Simulation summary

Calculations on RbVBr3 (P63/mmc) (on the lattice of RbVCl3) with GGA-PBE yield a highest spin moment of any atom of 2.584 μ_B. In experiments on unstrained RbVBr3 (P63/mmc), the ordered moment is 1.53 μB (for V, neutron diffraction).

With GGA-PBE, we obtain for Zn2SSe (P3m1, no. 156) (uniaxially strained by +1% along [11-20]) a lattice parameter a of 3.947 Å, a unit cell dimension c of 6.473 Å, a ρ of 4.567 g/cm³, an average nearest-neighbor distance ⟨dNN⟩ of 2.392 Å, a shortest Zn–neighbor distance in the first coordination shell of 2.361 Å and a first-shell Zn bond distance (max.) of 2.489 Å.

Calculations on MnNi3 (P4/mmm, no. 123) with SevenNet-l3i5 (machine-learned potential) (remark: doubtful: it relaxed to a cell whose proportions differ from the given one's by over 8%) yield a volume of 10.7 Å^3/atom. When MnNi3 (Pm-3m) is measured, the volume is 11.60 Å³/atom (diffraction).

Calculations on NaH2N (P4_2/ncm, no. 138) with PBE+D3(BJ) yield a formation enthalpy of -0.42 eV atom⁻¹. Experimentally, NaH2N (Fddd) has a formation enthalpy of -118.8 kJ/mol (298 K).

With EAM (force field), we obtain for Pd3Fe (Pm-3m, no. 221) (at the lattice parameters of Ni3Fe) an isotropic shear modulus μ (Hill approximation) of 97.69 GPa, an E_Hill of 275.2 GPa, an elastic constant C11 of 547.9 GPa, an elastic constant C12 of 477.0 GPa, an elastic constant C44 of 187.1 GPa and a polycrystalline Poisson's ratio ν (Hill average) of 0.408.

With HSE06@PBE, we obtain for PbCd3Se4 (Cm, no. 8) a theoretical smallest valence-to-conduction band gap at the same k-point of 2.263 eV.

Calculations on NiSi (Pmmn, no. 59) with GGA-PBEsol yield a volume of 11.3 Å^3/atom. Experiment gives NiSi (Pnma) a volume of 12.09 Å³/atom (diffraction).

With GGA-PBE, we obtain for SnSi3C4 (P3m1, no. 156) (ε_biax = +3% in the (0001) plane) a volume of 12.5 Å^3/atom.

With PBE0@PBE, we obtain for BaAg2SnS4 (I222, no. 23) a theoretical energy band gap of 2.08 eV. Experiment gives it an optical gap of 1.77 eV (at room temperature, by diffuse reflectance, on a polycrystalline sample).

With GGA-PBE, we obtain for Mn2ZnTe3 (P-3m1) (-1.5% uniaxial strain along [0001], other dimensions held) a net spin moment of 1.37 μB/atom.

With MACE-MPA-0 (machine-learned potential), we obtain for Hf2Ti2VN5 (I4/mmm, no. 139) (ε_biax = +2% in the (001) plane) an E(ε) − E(0) of 12.59 meV per atom and an avg. in-plane stress (+ = tension) of 9.249 GPa.

With PET-OMAD-S (machine-learned potential), we obtain for 24R-SiC (R3m) a formation enthalpy of -0.27 eV atom⁻¹. In the lab, SiC (cubic, beta, F-43m) shows a formation enthalpy of -65.3 kJ/mol (298.15 K).

Calculations on BaMgSn2O6 (P4/mmm, no. 123) with MACE-MPA-0 (machine-learned potential) yield a formation enthalpy of -1.96 eV atom⁻¹.

Calculations on Si2GeO6 (C222, no. 21) (ε_biax = -2.4% in the (001) plane) with GGA-PBEsol yield a theoretical smallest valence-to-conduction band gap at the same k-point of 4.585 eV.

Calculations on Mo2ZrN3 (P-3m1, no. 164) with MACE-MPA-0 (machine-learned potential) yield a lowest optical phonon frequency at Γ (imaginary shown as negative) of -61.60 cm-1.

Calculations on HfZrV2Si4 (Pm) with PET-OMat-S (machine-learned potential) yield a volume of 15.3 Å^3/atom.

With DFT-LDA, we obtain for anti-Th3P4-type La4Bi3 a volume of 32.1 Å^3/atom.

With GGA-PBEsol, we obtain for MoPb2 (P6_422, no. 181) (uniaxially strained by -1.5% along [1-100]) a theoretical energy band gap of 0.00 eV.

With GGA-PBEsol, we obtain for VNbC2 (P-6m2) a net spin moment of 0.12 μB/atom.

With HSE06@PBE, we obtain for Ga4AlPAs4 (Cm) a theoretical smallest valence-to-conduction band gap at the same k-point of 1.814 eV.

With GGA-PBEsol, we obtain for Cs2Ca2Cl3Br3 (Pmm2, no. 25) a formation enthalpy of -2.23 eV atom⁻¹.

With PET-OMat-S (machine-learned potential), we obtain for Cr2Fe2C (P4/mmm, no. 123) a formation enthalpy of 0.12 eV atom⁻¹.

Calculations on Ta2NbC3 (C2/m, no. 12) (C2/m-ordered) with GGA-PBEsol yield a theoretical energy band gap of 0.00 eV.

With LAK, we obtain for Cu2Cd2N (P4/mmm) (remark: doubtful: it includes the strain energy of another functional's geometry) a formation enthalpy of 0.32 eV atom⁻¹.

With r²SCAN, we obtain for ThP (Pm-3m) a formation enthalpy of -1.31 eV atom⁻¹. In experiments on ThP (Fm-3m), the formation enthalpy is -83.2 kcal/mol (single crystal, 298 K).

With GGA-PBE, we obtain for LiGaAsCl (I2_12_12_1, no. 24) (P = 3 GPa) a first-shell As bond distance (max.) of 2.573 Å and a ΔV/V0 of -9.175 %.

With GGA-PBE, we obtain for ZrC (R3m, no. 160) a theoretical smallest valence-to-conduction band gap at the same k-point of 0.751 eV.

Calculations on W2Mo2SSe7 (Pm, no. 6) with PBE+D3(BJ) yield a mh* (harmonic average over directions) of 0.872 mₑ.

Calculations on TaNbO5 (Pm) (-2% biaxial strain in the (001) plane) with GGA-PBEsol yield a volume of 13.4 Å^3/atom.

Calculations on HfZrS4 (P2/m, no. 10) (ε_biax = +1% in the (100) plane) with PBE+D3(BJ) (remark: doubtful) yield a static dielectric constant ε0 of 34.2.

Calculations on K6CSe (P-6m2, no. 187) (P = 12 GPa) with GGA-PBEsol yield a lattice parameter a of 4.889 Å, a unit cell dimension c of 8.690 Å, a ρ of 3.006 g/cm³, an average nearest-neighbor distance ⟨dNN⟩ of 2.748 Å and a K-site bond distance averaged over the first neighbor shell of 2.910 Å.

Calculations on LiCrSSe (Cm) with GGA-PBEsol yield a ρ of 4.359 g/cm³, an average nearest-neighbor distance ⟨dNN⟩ of 2.458 Å, a lattice parameter a of 5.991 Å, a lattice constant b of 3.531 Å, a unit cell dimension c of 6.122 Å and a β angle of the conventional unit cell of 90.45 °.